Calculated properties

cubic gallium(III) arsenide by PBE+D3(BJ) → atomic volume 23.2 A^3/atom; vs observed: volume 22.59 Å³/atom (diffraction)
T-phase BFO, biaxially strained by +0.8% in the (001) plane by LDA+U → electron effective mass m* 0.32 m_0
magnesium sulphide (MgS) in P6₃mc, no. 186 by CHGNet 0.3.0 (machine-learned potential) → atomic volume 23.1 A^3/atom; vs observed: MgS (Fm-3m): volume 17.61 Å³/atom (diffraction)
CsAgF2 in P4/mmm by PET-MAD-S 1.6 (machine-learned potential) → Hill shear modulus 7.32 GPa, isotropic Young's modulus in the Voigt–Reuss–Hill (VRH) scheme 20.66 GPa, second-order elastic constant C11 47.06 GPa, second-order elastic constant C12 45.21 GPa, second-order elastic constant C13 22.56 GPa, second-order elastic constant C33 74.01 GPa
GaAl₂ in P-3m1, no. 164, biaxially strained by +2.4% in the (0001) plane by LDA (remark: doubtful: the k-mesh, or the interpolation on it, may be too coarse; without LO-TO splitting) → highest-frequency Γ mode without LO–TO splitting 280 cm-1
Li₆S₂HCl in C2, no. 5 by PBEsol → density 1.414 g/cm³, unit cell dimension a 6.646 Å, b-axis lattice constant 5.756 Å, c-axis lattice parameter 8.861 Å, lattice parameter β (conventional cell) 99.75 deg, mean bond length between the Cl site and its 10 nearest neighbours 3.094 Å
FeMg₃S₈ in R-3, no. 148, biaxially strained by -4.5% in the (11-20) plane by PBEsol → c-axis lattice parameter 9.745 Å, density 3.357 g/cm³, avg. NN distance rNN 2.203 Å, min. Fe–1NN distance 2.216 Å, maximum first-shell Fe–neighbour separation r_max 2.296 Å, out-of-plane strain ε⊥ for the (11-20) orientation 3.609 %
Pb₂AlNbO₆ in P4/mmm, no. 123, using the Pb₂FeNbO₆ cell parameters by PBE → avg. NN distance rNN 2.138 Å, mean bond length between the Al site and its 6 nearest neighbours 2.015 Å
Cd₂Zn₂SeSTe₂ in P3m1, no. 156 by PBEsol → computed VBM–CBM gap 0.62 eV
delafossite copper indium oxide by PBEsol+D3 → computed VBM–CBM gap 0.29 eV
nickel monosilicide (NiSi) in Pmmn, no. 59, biaxially strained by +0.75% in the (001) plane by PBE → atomic volume 11.8 A^3/atom; vs observed: unstrained NiSi (Pnma): volume 12.15 Å³/atom (diffraction)
YLuAl₂O₆ in I-42m, no. 121 by LDA → computed minimum direct band gap 3.708 eV
ScSe in P63mc by PBE+D3(BJ) → enthalpy of formation -1.17 eV/atom
Ta₂NbWO₈ in Imm2, no. 44, (001)-plane biaxial strain: +1.6%, cell clamped out of plane by PET-MAD-S 1.6 (machine-learned potential) → total energy per atom referenced to zero strain 14.57 meV per atom, ⟨σ∥⟩ (tension positive) 8.641 GPa
NbMo₅N₆ in C2/m, no. 12, -3% uniaxial deformation along [001] by r2SCAN → maximum first-shell Mo–neighbour separation r_max 2.231 Å, avg. transverse strain εT 0.751 %
ordered AlSe₀.₅S₀.₅ in P-6m2, no. 187 by rev-vdW-DF2 → electron effective mass m* 0.51 m_0
CoPt₃Cu₂ in P3m1, no. 156, biaxially strained by -3% in the (11-20) plane by PET-OMat-S (machine-learned potential) → total energy per atom referenced to zero strain 27.26 meV per atom, ⟨σ∥⟩ (tension positive) -10.59 GPa
InGaSeTe in P3m1, no. 156 by HSE06@PBE (remark: doubtful: the gap is so narrow that the bands may be crossed or inverted) → computed minimum direct band gap 0.199 eV
SnSSe, 2D sheet, biaxially strained in plane by +4.8% by HSE06@PBE (remark: doubtful) → IP 6.92 eV
GaAlO₃ in Pmn2₁, no. 31, biaxially strained by -0.5% in the (001) plane by PBE → atomic volume 13.7 A^3/atom
YScSi2O7 in C2/m by HSE06 → computed minimum direct band gap 6.493 eV
Sn3CdO4 in P4mm by LDA → atomic volume 16.2 A^3/atom
AgTlSe₂ in I-4m2, no. 119 by PBEsol → enthalpy of formation 0.01 eV/atom
C15 Au₂Na by WC → N(E) within ~0.2 eV of EF 0.234 states/eV per atom
La₂RuAlO₆ in I4/m, no. 87, biaxially strained by -0.5% in the (001) plane by LDA → magnetic moment per atom 0.10 μB/atom
GeSi₂N₄ in Imma, no. 74 by r2SCAN+rVV10 → orientationally averaged effective hole mass (harmonic average) 0.689 m_0
Hg₃Zn₃S₅Se in P3m1, no. 156, biaxially strained by -2% in the (0001) plane by WC → atomic volume 22.7 A^3/atom
CuSnO₂ in P4/nmm, no. 129 by PBE+D3(BJ) → atomic volume 14.4 A^3/atom
MgZnGe2O6 in R3, -0.8% uniaxial strain along [11-20] by PBE → computed minimum direct band gap 3.110 eV
WMo₃Ir₂Pt₂ in Pmm2, no. 25, +3.6% uniaxial deformation along [010] by PBEsol → unit cell dimension a 4.398 Å, b-axis lattice constant 5.667 Å, c-axis lattice parameter 4.814 Å, density 17.25 g/cm³, avg. NN distance rNN 2.725 Å, min. Mo–1NN distance 2.724 Å
CaH₂O₂, 2D sheet, biaxially strained in plane by +0.75% by MACE-MPA-0 (machine-learned potential) → wavenumber of the lowest-lying optical phonon at the Brillouin zone centre (negative if imaginary) 248.1 cm-1
ReMoO6 in Cmmm by PET-MAD-S 1.6 (machine-learned potential) → Hill shear modulus 107.6 GPa, isotropic Young's modulus in the Voigt–Reuss–Hill (VRH) scheme 268.4 GPa